Calculated properties

Task: estimate the optB88-vdW result for CuTe2S in Cm, #8 (remark: doubtful: it includes the strain energy of another functional's geometry).
Answer: E_f 0.01 eV/atom

Q: What does PBEsol give for potassium hexafluorobismuthate (KBiF6) in P312, #149?
A: The effective mass of electrons is 1.73 m_e.

Experimentally, unstrained AgGaS2 (I-42d) has a highest zone-centre phonon of 368 cm⁻¹ (a transverse E mode).
Q: What does PBEsol give for chalcopyrite silver thiogallate (-3% isotropic strain within the (110) plane) (remark: without LO-TO splitting)?
A: The highest optical phonon frequency at Γ is 372 cm⁻¹.

Measurements on PtSb2 (Pa-3) find a volume of 22.28 Å³/atom (diffraction).
Q: What does PBEsol give for platinum diantimonide (PtSb2) in Fm-3m, #225?
A: The mean atomic volume is 23.4 Å3/atom.

Task: estimate the PBEsol result for Be2ZnCdSe4 in I-4, #82.
Answer: hole conductivity effective mass (directional harmonic mean) 0.328 m_e, G_VRH 33.34 GPa, Hill-averaged Young's modulus 85.91 GPa, max. Γ phonon freq. (computed cell) 514.5 cm⁻¹, enthalpy of mixing ΔH_mix from the I-42d end members BeCdSe2 and BeZnSe2 8.900 meV atom⁻¹ and Poisson's ratio (Hill) 0.289

Task: estimate the TPSS result for Cu6SnSb in Fm-3m, #225.
Answer: mean atomic volume 14.2 Å3/atom

Q: What does rVV10 give for PdSiSO2 in Pmma, #51 (external pressure of 4 GPa)?
A: The frequency of the lowest Γ-point optical mode (negative values denote imaginary frequencies) is 114.8 cm⁻¹.

Q: What does HSE06 give for cesium tellurate (Cs2TeO4) in I4/mmm, #139?
A: The E_f is -1.26 eV/atom.

Q: What does HSE06 give for InGa4As4Sb in Cm, #8?
A: The hole conductivity effective mass (directional harmonic mean) is 0.105 m_e.

Task: estimate the SevenNet-l3i5 (machine-learned potential) result for SrPtGa in P63/mmc, #194.
Answer: mean atomic volume 24.9 Å3/atom

Q: What does LDA give for tetrapalladium sulfide (Pd4S) in P-421c, #114?
A: The mean density of states in a window of roughly ±0.2 eV centred on E_F is 0.532 states/eV per atom.

Task: estimate the rVV10 result for AuAlS2 in Pccm, #49.
Answer: E_f -0.80 eV/atom

Q: What does r2SCAN give for VPd2Ni in P4/mmm (on the lattice of VPd2Au)?
A: The total magnetic moment per atom is 0.78 μ_B/atom.

Q: What does HSE06 give for La2Pb2S3OCl2 in Pm, #6?
A: The max. Γ phonon freq. (computed cell) is 431.8 cm⁻¹.

Q: What does rVV10 give for TiPt2S2Se4 in P3m1, #156?
A: The frequency of the lowest Γ-point optical mode (negative values denote imaginary frequencies) is 26.78 cm⁻¹.

Task: estimate the PBEsol result for CaSnPbTe3 in Imm2.
Answer: frequency of the lowest Γ-point optical mode (negative values denote imaginary frequencies) 40.65 cm⁻¹

Q: What does mTASK give for NaInSiF6 in P312, #149?
A: The theoretical energy band gap is 6.76 eV.

Q: What does HSE06 give for B19 MoPt (+1% strain applied along the [001] axis)?
A: The mean density of states in a window of roughly ±0.2 eV centred on E_F is 0.391 states/eV per atom, the ⟨v_F⟩ is 5.950 10⁵ m/s, the total energy per atom referenced to zero strain is 2.042 meV atom⁻¹ and the tension-positive uniaxial stress is 4.397 GPa.

Q: What does r2SCAN give for Ti4N in Pm-3m, #221 (same cell size and shape as Zr4N)?
A: The average nearest-neighbor distance ⟨d_NN⟩ is 2.469 Å and the Ti-site bond distance averaged over the first neighbor shell is 2.909 Å.

Experimentally, N2 (Pa-3) at ambient pressure has a highest zone-centre phonon of 2328 cm⁻¹ (Raman).
Q: What does LDA give for nitrogen (N) in P-1, #2 (external pressure of 2 GPa) (remark: doubtful: the differences between the cells may be largely numerical noise or rounding; without LO-TO splitting)?
A: The highest optical phonon frequency at Γ is 2460 cm⁻¹.

As measured, Pb2BO3Br (P321) has a band gap of 3.33 eV (UV absorption edge).
Q: What does PBEsol give for Pb2BO3Br in P321, #150?
A: The theoretical energy band gap is 3.25 eV.

Q: What does PBEsol+DMFT give for MnRu3Ga2 in P-3m1, #164 (same cell size and shape as MnNi3Ga2)?
A: The largest long-lived d-shell local moment in the paramagnetic state is 2.686 Bohr magnetons and the maximum short-time (τ = 0) d-shell moment is 3.038 Bohr magnetons.

Task: estimate the AM05 result for TiMo2AlN4 in P3m1 (remark: doubtful: it includes the strain energy of another functional's geometry).
Answer: E_f -0.95 eV/atom

Q: What does r2SCAN give for ScZrN2 in P4/mmm?
A: The lattice parameter a is 3.212 Å, the lattice parameter c is 4.533 Å, the D_calc is 5.829 g/cc, the average nearest-neighbor distance ⟨d_NN⟩ is 2.266 Å, the shortest N nearest-neighbour distance is 2.266 Å and the longest N bond length in the first coordination shell is 2.271 Å.